With mBEEF, we obtain for a neutral H interstitial in Hf2S3 in R-3 (30-atom cell, S-rich) (remark: doubtful: it includes the strain energy of another functional's geometry) a formation energy of 0.55 eV.
Calculations on a substitutional Zr impurity at the K site in NbKO3 in Pm, no. 6 (1 in 6) with HSE06 (remark: doubtful) yield a net spin moment of the cell of 0.500 μB and a largest spin moment on one atom of 0.080 μB.
With HSE06+D3(BJ), we obtain for a substitutional Ge impurity at the Sb site (next to 6 Se) in Sb2Se2Te in R3m, no. 160 (1 in 14) (remark: doubtful: it includes the strain energy of another functional's geometry) a substitution energy of 0.43 eV.
Calculations on the (10-10) Bi2AgPt surface in P-3m1, no. 164 (11.5 Å film) with PBEsol yield a work function of 4.13 eV.
With r2SCAN, we obtain for a substitutional vanadium impurity at the Mo site in MoNbGe4 in C2/m, no. 12 (1 in 6) a substitution energy of 0.06 eV.
Calculations on the (100) ordered In0.5Ga0.5S surface in C2/c, no. 15 (11.7 Å film) with LDA (remark: doubtful: it includes the strain energy of another functional's geometry) yield a surface energy of 0.16 J/m².
Calculations on a neutral O interstitial defect in In4BSb5 in Cm, no. 8 (30-atom cell) with r2SCAN yield a largest shift of a host atom of 0.952 Å.
With r2SCAN+rVV10, we obtain for a neutral Ti-site vacancy (site 2 of 2) in AlGaNi2Co2Ti2 in P-4m2, no. 115 (32-atom cell) a density of states within about 0.4 eV of the Fermi level of 0.349 states/eV per atom, a spin polarisation near the Fermi level of 58.67 %, a net spin moment of the cell of 12 μB and a largest spin moment on one atom of 1.365 μB.
Calculations on a free-standing 2D crystal of PtHf2Se4Te2 in Cm, no. 8 (1 layer) with TASK yield a computed band gap of 0.58 eV.
With r2SCAN, we obtain for Ca2MgCoS4 in Pmm2 a volume of 20.5 Å³ per atom.
With r2SCAN, we obtain for Pb substituting for In in MgInF5 in C2/c (1 in 4) a net spin moment of the cell of 1 μB and a largest spin moment on one atom of 0.236 μB.
With HSE06, we obtain for the (001) Ga2AuBa surface in Cmcm, no. 63 (3.6 Å film) a density of states within about 0.2 eV of the Fermi level of 0.836 states/eV per atom.
Calculations on a neutral F interstitial defect in FrAsH in C2/m, no. 12 (36-atom cell, from the pure elements) with HSE06 (remark: doubtful: it includes the strain energy of another functional's geometry) yield a formation energy of -3.49 eV.
With HSE06, we obtain for a free-standing 2D crystal of AA-stacked graphite (C) (1 layer) (remark: doubtful) a work function of 4.28 eV. Experimentally, C (graphene, P63/mmc) has a work function of 4.6 eV (monolayer).
Calculations on the (110) Mo4W5Ta surface in P4/mmm, no. 123 (8.9 Å film) with BEEF-vdW (remark: doubtful: it includes the strain energy of another functional's geometry) yield a surface energy of 3.18 J/m².
With SevenNet-l3i5 (machine-learned potential), we obtain for the (11-20) rosiaite-type MnSb2O6 surface (10.4 Å film) a surface energy of 1.18 J/m².
Calculations on the (010) surface of Ge6SiC in Cm (9.4 Å film) with r2SCAN (remark: doubtful: the gap is so narrow that the bands may be crossed or inverted) yield a computed band gap of 0.10 eV.
With r2SCAN, we obtain for a substitutional Sr impurity at the Y site in In3Sc2YN6 in P4/mmm, no. 123 (1 in 4) a lattice constant a of 3.316 Å, a lattice constant c of 13.89 Å, a mean distance from the doped site to its 6 nearest neighbours of 2.437 Å and a change in volume per atom of 1.032 %.
Calculations on the (100) surface of Ru2Co3 in C2/m (3.6 Å film) with HSE06 yield a density of states within about 0.2 eV of the Fermi level of 0.325 states/eV per atom, a spin polarisation near the Fermi level of -23.36 % and a largest spin moment on one atom of 2.253 μB.
With r2SCAN, we obtain for the (11-20) TlO3Cl surface in R3m, no. 160 (11.9 Å film) an ionization energy of 7.07 eV.
With HISS, we obtain for the (11-20) AgIrLa2 surface in R-3m, no. 166 (4.2 Å film) a work function of 3.02 eV.
Calculations on a sheet of GeSeTe in P3m1 (1 layer) with LDA yield a computed band gap of 0.00 eV.
With r2SCAN+D3(BJ)-ATM, we obtain for the (11-20) BeK4P2 surface in R-3m, no. 166 (5.5 Å film) an electron affinity of 1.05 eV.
Calculations on Cu2GeSTe2 in Imm2 with PBEsol (remark: without LO-TO splitting) yield a highest zone-center phonon of 303 cm⁻¹.